- L12 Mn₃Ge, +2% biaxial strain in the (001) plane, other dimensions held: PBEsol near-Fermi-level density of states (DOS, window half-width ≈ 0.2 eV) 1.213 states/eV per atom, mean Fermi speed 1.801 10⁵ m/s, spin polarization near EF 52.83 %, maximum local spin moment 1.764 μ_B, strain energy Es 12.43 meV/atom, ⟨σ∥⟩ (tension positive) 7.922 GPa; vs measured: unstrained Mn3Ge (Pm-3m): ordered moment = 0.87 μB (powder, for Mn, saturation magnetisation per Mn)
- HfIrCuAl (space group No. 216): r2SCAN near-Fermi-level density of states (DOS, window half-width ≈ 0.2 eV) 0.567 states/eV per atom, mean Fermi speed 4.399 10⁵ m/s, direction-averaged Drude plasma frequency 4.605 eV, ⟨ρλ⟩ (orientational average) 11.26 10⁻¹⁶ Ω m²
- YFe₂GeSi (space group No. 107): HSE06 (remark: doubtful: the run may have ended in a false, metastable or unconverged electronic or spin state) near-Fermi-level density of states (DOS, window half-width ≈ 0.2 eV) 0.244 states/eV per atom, spin polarization near EF 32.07 %, maximum local spin moment 1.578 μ_B
- BaCd2AgSi (space group I4mm): HSE06 near-Fermi-level density of states (DOS, window half-width ≈ 0.2 eV) 0.322 states/eV per atom
- NbNi₂Si₂ (space group No. 139): AM05 near-Fermi-level density of states (DOS, window half-width ≈ 0.2 eV) 0.586 states/eV per atom
- Ir5Au (space group P4/mmm): PBEsol near-Fermi-level density of states (DOS, window half-width ≈ 0.2 eV) 0.915 states/eV per atom, GH 157.2 GPa, polycrystalline Young's modulus (Hill) 406.4 GPa, stiffness matrix element C11 608.9 GPa, stiffness matrix element C12 177.7 GPa, stiffness matrix element C13 232.2 GPa
- InBiOTe (space group Cmme), at 1.5 GPa: optB86b-vdW near-Fermi-level density of states (DOS, window half-width ≈ 0.2 eV) 0.440 states/eV per atom
- LaNiRuSi2 (space group I-4m2): r2SCAN+rVV10 near-Fermi-level density of states (DOS, window half-width ≈ 0.2 eV) 0.484 states/eV per atom
- ZrCdCu (space group No. 187): AM05+SOC near-Fermi-level density of states (DOS, window half-width ≈ 0.2 eV) 0.556 states/eV per atom, mean Fermi speed 4.279 10⁵ m/s
- ZrInGa₂ (space group No. 119): HISS near-Fermi-level density of states (DOS, window half-width ≈ 0.2 eV) 0.230 states/eV per atom, mean Fermi speed 9.184 10⁵ m/s
- HfRh₂Fe (space group No. 123): PBEsol (remark: not the ground state) near-Fermi-level density of states (DOS, window half-width ≈ 0.2 eV) 1.079 states/eV per atom, mean Fermi speed 2.977 10⁵ m/s, spin polarization near EF -50.47 %, maximum local spin moment 2.899 μ_B
- ZrCu2 (space group Cmcm): HSE06 near-Fermi-level density of states (DOS, window half-width ≈ 0.2 eV) 0.724 states/eV per atom
- HfZrB₄ (space group No. 71): BEEF-vdW near-Fermi-level density of states (DOS, window half-width ≈ 0.2 eV) 0.105 states/eV per atom
- Ti6PdPt (space group Pm-3), +2.25% biaxial strain in the (110) plane, other dimensions held: r2SCAN near-Fermi-level density of states (DOS, window half-width ≈ 0.2 eV) 1.272 states/eV per atom, strain energy Es 16.35 meV/atom, ⟨σ∥⟩ (tension positive) 6.881 GPa
- V₂Pt₃Zn (space group No. 123), +0.75% uniaxial strain along [001]: HSE06 near-Fermi-level density of states (DOS, window half-width ≈ 0.2 eV) 0.389 states/eV per atom, strain energy Es 0.766 meV/atom, applied uniaxial stress (σ > 0 for tension) 1.985 GPa
- WC-type zirconium monosulfide (space group No. 187): TM near-Fermi-level density of states (DOS, window half-width ≈ 0.2 eV) 0.090 states/eV per atom